{"compound": "wurtzite ZnO", "space_group": "P63mc", "system": "(10-10) surface, 5.7 Å film", "method": "DFT (LDA)", "CBM depth below vacuum [eV]": 4.99, "lab value": "electron affinity = 4.6 eV ((10-10) face)"}
{"compound": "rutile tin dioxide(001) surface", "space_group": "P4_2/mnm", "system": "6.5 Å thick", "method": "hybrid DFT (HSE06)", "IP [eV]": 8.15, "lab value": "SnO2 (P42/mnm): ionisation energy = 8.6 eV"}
{"compound": "Ga2AlN3", "space_group": "P3m1", "system": "neutral Al vacancy, 24-atom cell, from the pure elements", "method": "MACE-MPA-0+D3(BJ) (machine-learned potential)", "formation enthalpy [eV]": 9.49}
{"compound": "MoNb2ReS8", "space_group": "Pmm2", "method": "r2SCAN+rVV10", "volume [Å3/atom]": 18.6}
{"compound": "Co3NiSi8", "space_group": "Pm-3m", "system": "In substituting for Si, 1 in 16", "method": "DFT (PBE)", "a-axis length [Å]": 5.432, "average distance from the dopant site to its 4 nearest neighbors [Å]": 2.470, "lattice volume change on a per-atom basis [%]": 3.589}
{"compound": "θ-Al2O3", "space_group": "C2/m", "system": "(001) surface, 22.0 Å film", "method": "DFT (PBE)", "calculated direct band gap [eV]": 2.843, "lab value": "bulk Al2O3 (R-3c): band gap = 9.0 eV"}
{"compound": "hafnium oxide(100) surface", "space_group": "P4_2/nmc", "system": "5.4 Å thick", "method": "DFT (PBE)", "avg. NN distance r_NN [Å]": 2.062, "extent of the slab's atomic coordinates along the surface normal [Å]": 3.875, "smallest interatomic separation [Å]": 2.041}
{"compound": "Al2Cu(010) surface", "space_group": "Cmcm", "system": "17.5 Å thick", "method": "PBE+D3", "remark": "doubtful: it includes the strain energy of another functional's geometry", "surface energy per unit area [J/m2]": 1.54}
{"compound": "Al4La3O12Y", "space_group": "Im-3m", "method": "BLYP", "remark": "doubtful", "hole effective mass (harmonic mean over directions) [m₀]": 0.925}
{"compound": "ordered GaSb0.75P0.25", "space_group": "P-43m", "system": "Se substitutional on Sb, dopant: Se, 8.33%", "method": "DFT (PBEsol)", "DOS within ~0.4 eV of E_F [states/eV per atom]": 0.177}
{"compound": "AuI3Rb(100) surface", "space_group": "C2/m", "system": "17.6 Å thick", "method": "HSE06@PBE", "IP [eV]": 5.56}
{"compound": "AlGaO3(11-20) surface", "space_group": "R3c", "system": "7.3 Å thick", "method": "DFT (PBE)", "calculated direct band gap [eV]": 2.263, "lab value": "AlGaO3 (alloy, R-3c): band gap = 6.45 eV (film, XPS energy-loss onset)"}
{"compound": "Mo2Ta2W(010) surface", "space_group": "Fmmm", "system": "9.1 Å thick", "method": "DFT (r2SCAN)", "vacuum work function [eV]": 4.78}
{"compound": "YSc2N3", "space_group": "Immm", "system": "(001) surface, 9.8 Å film", "method": "DFT (r2SCAN)", "surface energy per unit area [J/m2]": 3.04}
{"compound": "CuF8In2Li", "space_group": "C2/m", "method": "rev-vdW-DF2", "remark": "doubtful", "θ_D^el [K]": 259.4}
{"compound": "PtSiTi", "space_group": "Pnma", "system": "neutral Ti-on-Pt antisite, 24-atom supercell, elemental reference states", "method": "DFT (PBE)", "formation enthalpy [eV]": 1.30}
{"compound": "B2CoNi3", "space_group": "Fmm2", "system": "Cu substitutional on Ni (next to 4 B, 3 Co and 8 Ni), dopant: Cu, 8.33%", "method": "DFT (PBEsol)", "a-axis length [Å]": 4.202, "unit-cell edge length b [Å]": 6.952, "unit cell dimension c [Å]": 6.969, "average distance from the dopant site to its 15 nearest neighbors [Å]": 2.454, "lattice volume change on a per-atom basis [%]": 0.462}
{"compound": "C2Ge3", "space_group": "Cm", "system": "B substitutional on C (site 3 of 4), dopant: B, 25%", "method": "DFT (PBE)", "DOS within ~0.4 eV of E_F [states/eV per atom]": 0.123}
{"compound": "Ta2VC3", "space_group": "Immm", "system": "(001) surface, 4.7 Å film", "method": "DFT (PBE)", "vacuum work function [eV]": 4.20}
{"compound": "Ge2Si3Sn(100) surface", "space_group": "Imm2", "system": "6.1 Å film with H-terminated surfaces", "method": "DFT (PBEsol)", "remark": "doubtful: it includes the strain energy of another functional's geometry", "surface formation energy with respect to the bulk and H2 molecules [J/m2]": 0.249}
{"compound": "TaAsP", "space_group": "C2/m", "system": "(100) surface, 4.0 Å film", "method": "PET-OMat-S (machine-learned potential)", "surface energy per unit area [J/m2]": 0.90}
{"compound": "hexagonal CsMgCl3", "space_group": "P63/mmc", "method": "DFT (PBE)", "calculated bandgap energy [eV]": 5.10, "lab value": "band gap = 8.5 eV"}
{"compound": "CoCuSi2", "space_group": "Pmc21", "system": "(010) surface, 17.3 Å film", "method": "DFT (LDA)", "vacuum work function [eV]": 4.10}
{"compound": "B20-type manganese monogermanide(001) surface", "system": "9.5 Å thick", "method": "DFT (r2SCAN)", "remark": "doubtful: it includes the strain energy of another functional's geometry", "surface energy per unit area [J/m2]": 1.06}
{"compound": "MnO4Sr2", "space_group": "I4/mmm", "system": "neutral Cu interstitial, 28 atoms per supercell", "method": "DFT (PBE)", "remark": "doubtful: the moment doesn't fit the electron count, so bands are partly filled on this k-mesh", "calculated largest gap near E_F [eV]": 0.419, "calculated occupied-unoccupied gap [eV]": 0.000}
{"compound": "ordered Ba0.5Sr0.5O(110) surface", "space_group": "P4/mmm", "system": "8.2 Å thick", "method": "DFT (PBE)", "CBM depth below vacuum [eV]": 1.20}
{"compound": "InGaAl4N6", "space_group": "Cm", "method": "PBE+D3", "ΔH_f [eV per atom]": -1.06}
{"compound": "alpha-AgF2", "space_group": "Pbca", "system": "sheet, 1 layer", "method": "DFT (r2SCAN)", "calculated bandgap energy [eV]": 0.00, "lab value": "bulk AgF2 (alpha-AgF2, Pbca): band gap = 2.2 eV (ceramic, spectroscopic ellipsometry)"}
{"compound": "rock-salt scandium nitride(001) surface", "system": "9.0 Å thick", "method": "DFT (PBE)", "remark": "doubtful: the gap is so narrow that the bands may be crossed or inverted", "calculated direct band gap [eV]": 0.078, "lab value": "bulk ScN (rock-salt, Fm-3m): smallest direct gap = 2.1 eV"}
{"compound": "cubic perovskite potassium tantalate", "system": "neutral Ta vacancy defect, 35 atoms per supercell", "method": "DFT (PBEsol)", "mean outward relaxation of the nearest neighbours around the defect [Å]": 0.126, "largest atomic shift in the host crystal [Å]": 0.179}
{"compound": "AlAs2B3P2", "space_group": "Cm", "method": "GFN1-xTB (tight binding)", "volume [Å3/atom]": 14.6}
{"compound": "Li8Na4Hg3Pb", "space_group": "Pm-3m", "method": "DFT (r2SCAN)", "volume [Å3/atom]": 20.4}